Simulation summary

With PBE+D3(BJ), we obtain for ordered Cd₀.₅Hg₀.₅S [P-4m2] (shear strain of +4.5% between the [110] and [001] directions) (remark: without LO-TO splitting) a highest-frequency Γ mode without LO–TO splitting of 276 cm⁻¹.

With GFN1-xTB (tight binding), we obtain for Ga5Al2SbAs6 [R3m] (remark: without LO-TO splitting) a highest-frequency Γ mode without LO–TO splitting of 381 cm⁻¹.

Calculations on ordered In₀.₅Sc₀.₂₅Al₀.₂₅N [Pm] with PET-OMat-S (machine-learned potential) (remark: without LO-TO splitting) yield a highest-frequency Γ mode without LO–TO splitting of 653 cm⁻¹.

With GGA-PBEsol, we obtain for Mn₂MoSi [Fm-3m] (remark: without LO-TO splitting) a highest-frequency Γ mode without LO–TO splitting of 338 cm⁻¹.

With SevenNet-0+D3(BJ) (machine-learned potential), we obtain for BeNaSb [P6₃/mmc] (biaxially strained by -0.8% in the (0001) plane) (remark: without LO-TO splitting) a highest-frequency Γ mode without LO–TO splitting of 404 cm⁻¹.

Calculations on TiSi [Cmmm] (+1.2% biaxial strain in the (100) plane) with PET-OMAD-S (machine-learned potential) (remark: without LO-TO splitting) yield a highest-frequency Γ mode without LO–TO splitting of 358 cm⁻¹.

Calculations on SrZrO3 [R3m] with rigid-ion Morse (force field) (remark: doubtful; without LO-TO splitting) yield a highest-frequency Γ mode without LO–TO splitting of 872 cm⁻¹.

With GGA-PBE, we obtain for CuAl₂ [P-3m1] (biaxially strained by +3% in the (11-20) plane) (remark: without LO-TO splitting) a highest-frequency Γ mode without LO–TO splitting of 305 cm⁻¹.

With r²SCAN, we obtain for L21 AlCo₂V (remark: without LO-TO splitting) a highest-frequency Γ mode without LO–TO splitting of 364 cm⁻¹.

Calculations on KNaSbNbO₆ [Pmmm] with SevenNet-l3i5 (machine-learned potential) (remark: without LO-TO splitting) yield a highest-frequency Γ mode without LO–TO splitting of 830 cm⁻¹.

With GGA-PBEsol, we obtain for Na3As-type Na₃Sb (remark: without LO-TO splitting) a highest-frequency Γ mode without LO–TO splitting of 200 cm⁻¹.

When unstrained Si (diamond, Fd-3m) is measured, the highest zone-centre phonon is 15.56 THz (Raman spectroscopy). Calculations on beta-tin Si [I4₁/amd] (uniaxially strained by -1.2% along [110]) with PET-OMAD-S (machine-learned potential) (remark: without LO-TO splitting) yield a highest-frequency Γ mode without LO–TO splitting of 351 cm⁻¹.

With PET-OMat-S (machine-learned potential), we obtain for Ni [P6₃/mmc] (remark: without LO-TO splitting) a highest-frequency Γ mode without LO–TO splitting of 298 cm⁻¹.

As measured, ScN (Fm-3m) has a highest zone-centre phonon of 340.7 cm⁻¹ (film, spectroscopic ellipsometry). With PW91, we obtain for cubic ScN (at the lattice parameters of HfN) (remark: without LO-TO splitting) a highest-frequency Γ mode without LO–TO splitting of 267 cm⁻¹.

With LDA, we obtain for MoSnS₄ [P-6m2] (uniaxially strained by +1.5% along [0001]) (remark: without LO-TO splitting) a highest-frequency Γ mode without LO–TO splitting of 431 cm⁻¹.

With GGA-PBE, we obtain for CsCl-type RuTi (uniaxially strained by +3% along [001]) (remark: without LO-TO splitting) a highest-frequency Γ mode without LO–TO splitting of 212 cm⁻¹.

Calculations on ordered Cs₀.₅Na₀.₅Cl [R-3m] (biaxially strained by -1.5% in the (0001) plane) with GGA-PBE (remark: without LO-TO splitting) yield a highest-frequency Γ mode without LO–TO splitting of 158 cm⁻¹.

With vdW-DF, we obtain for Ge4SSe3 [P4/mmm] (remark: without LO-TO splitting) a highest-frequency Γ mode without LO–TO splitting of 180 cm⁻¹.

Experiment gives unstrained Al2O3 (corundum, R-3c) a highest zone-centre phonon of 751 cm⁻¹ (ceramic, Raman backscattering). Calculations on Al₂O₃ [R-3] (biaxially strained by -1.5% in the (0001) plane) with GGA-PBE (remark: without LO-TO splitting) yield a highest-frequency Γ mode without LO–TO splitting of 736 cm⁻¹.

Calculations on SnZnMn₆C₂ [P4/mmm] with MACE-MPA-0 (machine-learned potential) (remark: without LO-TO splitting) yield a highest-frequency Γ mode without LO–TO splitting of 524 cm⁻¹.

With SevenNet-l3i5+D3(BJ) (machine-learned potential), we obtain for Gd₂O₂Se [P-3m1] (remark: without LO-TO splitting) a highest-frequency Γ mode without LO–TO splitting of 412 cm⁻¹.

With MACE-MPA-0 (machine-learned potential), we obtain for OsZrPbSrO₆ [I-4] (remark: without LO-TO splitting) a highest-frequency Γ mode without LO–TO splitting of 736 cm⁻¹.

With SevenNet-l3i5 (machine-learned potential), we obtain for TaSi₂C₃ [Imm2] (remark: without LO-TO splitting) a highest-frequency Γ mode without LO–TO splitting of 717 cm⁻¹.

Calculations on KMgH3 [Pm-3m] (+1.5% biaxial strain in the (001) plane, other dimensions held) with r²SCAN (remark: without LO-TO splitting) yield a highest-frequency Γ mode without LO–TO splitting of 1210 cm⁻¹.

With GGA-PBEsol, we obtain for a sheet of WMoSe4 (remark: without LO-TO splitting) a highest-frequency Γ mode without LO–TO splitting of 343 cm⁻¹.

With r²SCAN, we obtain for In₃Lu [Pm-3m] (remark: without LO-TO splitting) a highest-frequency Γ mode without LO–TO splitting of 140 cm⁻¹.

With GGA-PBE, we obtain for RuTaN₂ [P-6m2] (remark: without LO-TO splitting) a highest-frequency Γ mode without LO–TO splitting of 575 cm⁻¹.

In the lab, TiSrO3 (Pm-3m) shows a highest zone-centre phonon of 546.1 cm⁻¹ (cubic perovskite, single crystal, 300 K, FTIR reflectivity). With GGA-PBEsol, we obtain for tausonite (TiSrO₃) (input space group Pmmm, No. 47) (remark: without LO-TO splitting) a highest-frequency Γ mode without LO–TO splitting of 533 cm⁻¹.

Calculations on Nb₄Zr₂C₃ [P-3m1] with PET-OMat-S (machine-learned potential) (remark: without LO-TO splitting) yield a highest-frequency Γ mode without LO–TO splitting of 585 cm⁻¹.

With EAM (force field), we obtain for CuAg [P4/mmm] (remark: without LO-TO splitting) a highest-frequency Γ mode without LO–TO splitting of 209 cm⁻¹.

With PET-OMat-S (machine-learned potential), we obtain for Al₂AgCo [P4/mmm] (remark: without LO-TO splitting) a highest-frequency Γ mode without LO–TO splitting of 351 cm⁻¹.

Calculations on Hg₂MgSTe₂ [P3m1] with r²SCAN (remark: without LO-TO splitting) yield a highest-frequency Γ mode without LO–TO splitting of 352 cm⁻¹.